cubic V15W in Pm-3m, #221, no spin
functional: r2SCAN meta-GGA
calculated E_gap: 0.00 eV

cubic Ge3Mg2O8 in P4332, #212
functional: DD-RSH-CAM with spin-orbit coupling
calculated E_gap: 7.34 eV

Sr2AgZn7 in P-4m2
functional: r2SCAN+rVV10
calculated E_gap: 0.00 eV

antiperovskite IK3O
functional: HSE06 hybrid DFT
calculated E_gap: 2.37 eV

tetragonal AgCuSnTe4Zn in I-4, #82
functional: HSE06 hybrid DFT
calculated E_gap: 0.62 eV

Ba2LaBiO6 in C2/m
functional: HSE06 hybrid DFT
calculated E_gap: 3.65 eV
measured: band gap = 1.6 eV (optical absorption)

orthorhombic Ga4Np in Imma, #74
functional: r2SCAN meta-GGA
calculated E_gap: 0.00 eV

orthorhombic S2Sc2Se in Immm, #71
functional: HSE06 hybrid DFT
calculated E_gap: 2.06 eV

monoclinic AsBePSn in Cc, #9
functional: HSE06 hybrid DFT
calculated E_gap: 1.39 eV

orthorhombic ClHf24N24Ta24 in Fmm2, #42, no spin
functional: r2SCAN meta-GGA
calculated E_gap: 0.00 eV

cubic AuPd6Zn in Fm-3m, #225
functional: DFT (PBEsol)
calculated E_gap: 0.00 eV

orthorhombic BaHgSe2 in Pmc21, #26
functional: DD-r2SCANH with spin-orbit coupling
calculated E_gap: 1.73 eV
measured: band gap = 1.56 eV (optical diffuse reflectance spectroscopy)